Computed values

| Formula | Space group | Case | Method | Remark | Result | measured |
|---|---|---|---|---|---|---|
| ordered HgS0.5Te0.5 | P3m1 | lattice fixed to that of Cd2STe | PBEsol | doubtful | elastic constant C44 6.74 GPa; Poisson's ratio from the Hill-averaged bulk and shear moduli 0.427; longitudinal sound speed in the polycrystalline material 2.831 km s⁻¹; polycrystalline transverse sound velocity 1.010 km s⁻¹; Debye temperature from elastic constants 110.9 K | - |
| ordered In0.5Ga0.5N | P3m1 | - | PET-OMAD-S (machine-learned potential) | - | elastic constant C44 55.57 GPa; Poisson's ratio from the Hill-averaged bulk and shear moduli 0.305; empirically predicted hardness HV 10.12 GPa; longitudinal sound speed in the polycrystalline material 6.032 km s⁻¹; polycrystalline transverse sound velocity 3.195 km s⁻¹; Debye temperature from elastic constants 447.2 K | - |
| CoFeNi | P3m1 | - | MACE-MPA-0 (machine-learned potential) | - | elastic constant C44 60.49 GPa; Poisson's ratio from the Hill-averaged bulk and shear moduli 0.322; longitudinal sound speed in the polycrystalline material 5.429 km s⁻¹; polycrystalline transverse sound velocity 2.781 km s⁻¹; Debye temperature from elastic constants 413.1 K | CoFeNi (Fm-3m): Poisson's ratio 0.35 (polycrystal) |
| In3Al4P4As3 | R3m | - | MACE-MPA-0 (machine-learned potential) | - | elastic constant C44 26.72 GPa; Poisson's ratio from the Hill-averaged bulk and shear moduli 0.315; empirically predicted hardness HV 4.799 GPa; longitudinal sound speed in the polycrystalline material 5.474 km s⁻¹; polycrystalline transverse sound velocity 2.842 km s⁻¹; Debye temperature from elastic constants 327.6 K | - |
| Al4CuPd | P4/mmm | - | PET-OMat-S (machine-learned potential) | - | elastic constant C44 45.63 GPa; Poisson's ratio from the Hill-averaged bulk and shear moduli 0.302; longitudinal sound speed in the polycrystalline material 5.919 km s⁻¹; polycrystalline transverse sound velocity 3.152 km s⁻¹; Debye temperature from elastic constants 408.1 K | - |
| TiSiC2 | P3m1 | - | PET-OMat-S (machine-learned potential) | - | elastic constant C44 52.99 GPa; Poisson's ratio from the Hill-averaged bulk and shear moduli 0.297; longitudinal sound speed in the polycrystalline material 9.023 km s⁻¹; polycrystalline transverse sound velocity 4.851 km s⁻¹; Debye temperature from elastic constants 706.6 K | - |
| InO6ScZn3 | R3m | - | MACE-MPA-0 (machine-learned potential) | - | elastic constant C44 42.01 GPa; Poisson's ratio from the Hill-averaged bulk and shear moduli 0.340; longitudinal sound speed in the polycrystalline material 6.014 km s⁻¹; polycrystalline transverse sound velocity 2.959 km s⁻¹; Debye temperature from elastic constants 421.6 K | - |
| Na2CoFeO4 | P-3m1 | - | SevenNet-0 (machine-learned potential) | - | elastic constant C44 23.96 GPa; Poisson's ratio from the Hill-averaged bulk and shear moduli 0.325; longitudinal sound speed in the polycrystalline material 5.793 km s⁻¹; polycrystalline transverse sound velocity 2.952 km s⁻¹; Debye temperature from elastic constants 444.1 K | - |
| AgGaNi8Zr2 | R3m | - | SevenNet-l3i5 (machine-learned potential) | - | elastic constant C44 42.97 GPa | - |
| ordered Ga0.5Al0.5As0.5Sb0.5 | R3m | - | MACE-MPA-0 (machine-learned potential) | - | elastic constant C44 24.04 GPa; Poisson's ratio from the Hill-averaged bulk and shear moduli 0.288; empirically predicted hardness HV 4.223 GPa; longitudinal sound speed in the polycrystalline material 4.507 km s⁻¹; polycrystalline transverse sound velocity 2.461 km s⁻¹; Debye temperature from elastic constants 274.5 K | - |
| In2GaAl3As6 | P3m1 | - | PET-OMat-S (machine-learned potential) | - | elastic constant C44 27.90 GPa; Poisson's ratio from the Hill-averaged bulk and shear moduli 0.265; empirically predicted hardness HV 4.916 GPa; longitudinal sound speed in the polycrystalline material 4.755 km s⁻¹; polycrystalline transverse sound velocity 2.690 km s⁻¹; Debye temperature from elastic constants 302.5 K | - |
| GeIr3Pd3Si2 | P-6 | - | MACE-MPA-0 (machine-learned potential) | - | elastic constant C44 86.51 GPa; Poisson's ratio from the Hill-averaged bulk and shear moduli 0.357; longitudinal sound speed in the polycrystalline material 4.848 km s⁻¹; polycrystalline transverse sound velocity 2.286 km s⁻¹; Debye temperature from elastic constants 314.1 K | - |
| CsCl-type ruthenium aluminide | - | - | PBEsol | - | elastic constant C44 138.0 GPa; Poisson's ratio from the Hill-averaged bulk and shear moduli 0.275; longitudinal sound speed in the polycrystalline material 6.828 km s⁻¹; polycrystalline transverse sound velocity 3.805 km s⁻¹; Debye temperature from elastic constants 534.1 K | Poisson's ratio 0.28 (polycrystal, experimental column of Table 8) |
| YInN2 | P3m1 | - | MACE-MPA-0 (machine-learned potential) | - | elastic constant C44 70.73 GPa; Poisson's ratio from the Hill-averaged bulk and shear moduli 0.265; longitudinal sound speed in the polycrystalline material 6.111 km s⁻¹; polycrystalline transverse sound velocity 3.453 km s⁻¹; Debye temperature from elastic constants 474.7 K | - |
| BN2Sc | P4/mmm | - | MACE-MPA-0 (machine-learned potential) | - | elastic constant C44 107.7 GPa | - |
| Al2AsBi | P3m1 | - | LDA | - | elastic constant C44 22.51 GPa; Poisson's ratio from the Hill-averaged bulk and shear moduli 0.292; longitudinal sound speed in the polycrystalline material 4.194 km s⁻¹; polycrystalline transverse sound velocity 2.274 km s⁻¹; Debye temperature from elastic constants 253.0 K | - |
| Al (aluminum) | Fm-3m | - | rVV10 | - | elastic constant C44 39.09 GPa; Poisson's ratio from the Hill-averaged bulk and shear moduli 0.313; longitudinal sound speed in the polycrystalline material 6.734 km s⁻¹; polycrystalline transverse sound velocity 3.515 km s⁻¹; Debye temperature from elastic constants 461.2 K | C44 28 GPa (single crystal, 300 K), Poisson's ratio 0.33 (cast), longitudinal speed of sound 6300 m/s (mean value), transverse speed of sound 3.04 km/s (approximate), Debye temperature 428 K (fcc) |
| Al6As2PSb3 | P3m1 | - | PET-OMat-S (machine-learned potential) | - | elastic constant C44 29.05 GPa; Poisson's ratio from the Hill-averaged bulk and shear moduli 0.263; empirically predicted hardness HV 4.872 GPa; longitudinal sound speed in the polycrystalline material 5.185 km s⁻¹; polycrystalline transverse sound velocity 2.942 km s⁻¹; Debye temperature from elastic constants 327.6 K | - |
| Co9NbTaTi | P4mm | - | PET-OMat-S (machine-learned potential) | - | elastic constant C44 155.0 GPa; Poisson's ratio from the Hill-averaged bulk and shear moduli 0.280; longitudinal sound speed in the polycrystalline material 5.946 km s⁻¹; polycrystalline transverse sound velocity 3.288 km s⁻¹; Debye temperature from elastic constants 478.5 K | - |
| Sn2SSe | R-3m | - | PET-OMat-S (machine-learned potential) | - | elastic constant C44 39.47 GPa; Poisson's ratio from the Hill-averaged bulk and shear moduli 0.304; longitudinal sound speed in the polycrystalline material 3.841 km s⁻¹; polycrystalline transverse sound velocity 2.037 km s⁻¹; Debye temperature from elastic constants 227.7 K | - |
| ordered Cd0.5Mg0.5Te | P3m1 | - | PET-OMAD-S (machine-learned potential) | - | elastic constant C44 10.30 GPa; Poisson's ratio from the Hill-averaged bulk and shear moduli 0.355; longitudinal sound speed in the polycrystalline material 3.329 km s⁻¹; polycrystalline transverse sound velocity 1.580 km s⁻¹; Debye temperature from elastic constants 163.6 K | - |
| BGaN2 | P3m1 | - | MACE-MPA-0 (machine-learned potential) | - | elastic constant C44 90.92 GPa; Poisson's ratio from the Hill-averaged bulk and shear moduli 0.298; empirically predicted hardness HV 16.50 GPa; longitudinal sound speed in the polycrystalline material 8.511 km s⁻¹; polycrystalline transverse sound velocity 4.568 km s⁻¹; Debye temperature from elastic constants 741.0 K | - |
| ordered GaTe0.25Se0.5S0.25 | P3m1 | ordering with P3m1 symmetry, 25% of pairs unlike | SevenNet-0+D3(BJ) (machine-learned potential) | - | elastic constant C44 8.16 GPa; highest Γ-point phonon frequency of the simulation cell 284.8 cm⁻¹; energy measured from that of the P3m1 ordering with an unlike-pair fraction of 0% 2.583 meV/atom | - |
| Na2CdPbO4 | I-4m2 | at 3 GPa | MACE-MPA-0 (machine-learned potential) | - | elastic constant C44 48.09 GPa | - |
| Mn2Ag3Ni3 | P-4m2 | - | MACE-MPA-0 (machine-learned potential) | - | elastic constant C44 68.44 GPa; Poisson's ratio from the Hill-averaged bulk and shear moduli 0.341 | - |
| rock-salt InSe | Fm-3m | - | LDA | - | elastic constant C44 15.41 GPa | - |
| Li4SrSe2Cl2 | P4/mmm | - | PET-MAD-S 1.6 (machine-learned potential) | - | elastic constant C44 5.52 GPa; Poisson's ratio from the Hill-averaged bulk and shear moduli 0.327; longitudinal sound speed in the polycrystalline material 3.901 km s⁻¹; polycrystalline transverse sound velocity 1.979 km s⁻¹; Debye temperature from elastic constants 228.9 K | - |
| ordered Cd0.5Hg0.5S0.75Te0.25 | P3m1 | - | Stillinger-Weber (force field) | - | elastic constant C44 23.74 GPa; Poisson's ratio from the Hill-averaged bulk and shear moduli 0.311; longitudinal sound speed in the polycrystalline material 3.762 km s⁻¹; polycrystalline transverse sound velocity 1.970 km s⁻¹; Debye temperature from elastic constants 218.8 K | - |
| Co2RuSi6 | P-3m1 | - | MACE-MPA-0 (machine-learned potential) | - | elastic constant C44 46.85 GPa; Poisson's ratio from the Hill-averaged bulk and shear moduli 0.406; longitudinal sound speed in the polycrystalline material 6.480 km s⁻¹; polycrystalline transverse sound velocity 2.572 km s⁻¹; Debye temperature from elastic constants 362.7 K | - |
| wurtzite indium nitride | - | - | PET-OMat-S (machine-learned potential) | - | elastic constant C44 51.27 GPa; Poisson's ratio from the Hill-averaged bulk and shear moduli 0.298; empirically predicted hardness HV 8.402 GPa; longitudinal sound speed in the polycrystalline material 5.391 km s⁻¹; polycrystalline transverse sound velocity 2.893 km s⁻¹; Debye temperature from elastic constants 381.0 K | Knoop hardness 1140 kgf/mm², or 11.18 GPa (wurtzite), Debye temperature 660 K (calorimetric, fit over narrow temperature range, heat capacity Debye fit); InN (P63mc): C44 55 GPa (film, grazing-incidence inelastic x-ray scattering) |
| N3NbTa2 | P-6m2 | - | PET-OMAD-S (machine-learned potential) | - | elastic constant C44 184.6 GPa | - |
| In2N3Sc | P3m1 | - | PET-OMAD-S (machine-learned potential) | - | elastic constant C44 37.58 GPa | - |